Simulation summary

Yb$_2$Al$_3$Sn$_3$ (#47) by DFT-r2SCAN → cell volume per atom 21.9 Å3/atom
KCuCrF$_6$ (#119) by DFT-r2SCAN → cell volume per atom 13.6 Å3/atom [experimental value: KCuCrF6 (P21/c): volume 13.50 Å³/atom (diffraction)]